At the r2SCAN+rVV10 level, Sc3MgPtP5 (Cmcm) shows a cell volume per atom of 18.4 Å³/atom.
At the DFT-r2SCAN level, BaBiSnF7 (P212121) shows an E_form of -3.05 eV/atom.
At the DFT-r2SCAN level, BaMnSbSe4 (P-1, triclinic) shows a net magnetization of 0.00 μ_B/atom.
At the DFT-r2SCAN level, SrCaPd2O5 (P-1, triclinic) shows a cell volume per atom of 14.6 Å³/atom.
Experiment gives Bi2O3 (P-421c) a volume of 16.88 Å³/atom (diffraction). According to DFT-r2SCAN, bismuth oxide (Bi2O3) (P3, trigonal) (no spin) has a cell volume per atom of 20.2 Å³/atom.
According to DFT-r2SCAN, CoPb (P-3, trigonal) (remark: the magnetic order is undecided) has a maximum atomic magnetic moment μ_max of 1.90 Bohr magnetons, a saturation magnetisation μ_0M_s of 0.46 T, a magnitude of the spin polarization at the Fermi level of 35 % and an E(lowest non-FM order) − E(FM) of 1 meV per magnetic atom.
According to DFT-r2SCAN, the (100) surface of Ti5CrIn2 (I4/mcm) has a vacuum work function of 4.03 eV.
According to DFT-HSE06, K2SrTc2O5F2 (I4/mmm, tetragonal) has a cell volume per atom of 13.8 Å³/atom.
In experiments on MnAs (hexagonal, P63/mmc), the density is 6.2 g/cm³ (X-ray diffraction). According to DFT-r2SCAN, MnAs (P213) (no spin) has a density of 8.32 g/cm³ and a cohesive energy per atom of 2.88 eV/atom.
At the r2SCAN+U level, CaCu3SnTc3O12 (Pmmn, orthorhombic) shows a density of 6.47 g/cm³ and an energy relative to competing phases of 13 meV per atom.
According to DFT-r2SCAN, the (010) surface of MnFe (Imma) has a vacuum work function of 4.22 eV.
At the DFT-r2SCAN level, CsCd4Fe5S12 (P1, triclinic) shows a shear elastic modulus of 15 GPa and a modulus of elasticity in tension of 38 GPa.
At the r2SCAN+rVV10 level, In2VTe4 (P-3m1, trigonal) shows a bulk modulus K of 29 GPa.
At the DFT-HSE06 level, K2I3Cl (R-3m, rhombohedral) shows a theoretical E_gap of 2.31 eV.
According to DFT-r2SCAN, the BaCrS3 (112) surface (Immm, orthorhombic) has a surface energy γ of 0.20 J m-2.
At the r2SCAN+rVV10 level, the rock salt lead selenide (110) surface shows a surface energy γ of 0.48 J m-2.
At the r2SCAN+rVV10 level, K3TiMn2P3S (Cm) shows a density of 2.71 g/cm³, an energy relative to competing phases of 167 meV per atom and a cohesive energy per atom of 3.65 eV/atom.
According to DFT-r2SCAN, CaAs2Se4 (C2/c, monoclinic) has an E_form of -0.65 eV/atom.
According to r2SCAN+U, Ti2O3 (Cc) has an E(lowest non-FM order) − E(FM) of -51 meV per magnetic atom.
According to DFT-r2SCAN, ZrMn3Sb8 (R-3, rhombohedral) has a maximum atomic magnetic moment μ_max of 3.66 Bohr magnetons, a saturation magnetisation μ_0M_s of 0.35 T, a magnitude of the spin polarization at the Fermi level of 26 % and an E(lowest non-FM order) − E(FM) of 9 meV per magnetic atom.
According to DFT-r2SCAN, K2TaNb3O11 (P1, triclinic) has a density of 5.53 g/cm³, an energy relative to competing phases of 29 meV per atom and a cohesive energy per atom of 6.39 eV/atom.
According to r2SCAN+rVV10, La2GeTe4 (P2_1/m, monoclinic) has a density of 5.65 g/cm³, an energy relative to competing phases of 102 meV per atom and a cohesive energy per atom of 4.52 eV/atom.
According to DFT-r2SCAN, BaSrGa2Se5 (Pca2_1, orthorhombic) has an E_form of -1.42 eV/atom.
As measured, Bi2GeTe4 (R-3m) has a formation enthalpy of -149.8 kJ/mol (powder, 298 K, EMF of concentration cells). According to r2SCAN+rVV10, Bi2GeTe4 (R-3m, rhombohedral) has an E_form of -0.20 eV/atom.